Simulation summary

[PET-OMATPES (a learned potential that was trained on r²SCAN), at its own relaxed structure and not DFT's] monoclinic molybdenum sesquisulfide [P2_1/m]: formation energy = -0.81 eV/atom; vs expt.: formation enthalpy = -427 kJ/mol (298 K)
[rVV10] monoclinic lead sesquioxide [P2_1/c]: lattice constant a = 7.691 Å, lattice constant b = 5.790 Å, lattice constant c = 7.916 Å, cell angle β = 112.76 degrees
[HSE06] cubic calcium fluoride [Fm-3m]: static dielectric constant = 7.7; vs expt.: static permittivity = 6.92 (fluorite, 298 K)
[optB86b-vdW] monoclinic AsRb3S11Ta2 [Cc]: lattice constant a = 14.481 Å, lattice constant b = 12.782 Å, lattice constant c = 9.577 Å, cell angle β = 99.20 degrees
[HSEsol] SiP2O7 [Pa-3]: highest phonon at Γ with LO-TO splitting = 1392 cm⁻¹
[PBE] TaCl3 [C2/m]: net magnetic moment = 0.00 μB/atom
[HSE06+D3] B20 MnSi [P213] (remark: in its own antiferromagnetic order): net magnetic moment = 0.00 μB/atom; vs expt.: saturation moment per atom = 0.2 μB (B20, spontaneous moment per Mn; helimagnetic in zero field)
[RPBE] CdCl2-type cobalt chloride (remark: it relaxed far from the starting structure): calculated band gap = 0.62 eV; vs expt.: optical gap = 3.35 eV (single crystal, charge-transfer absorption edge)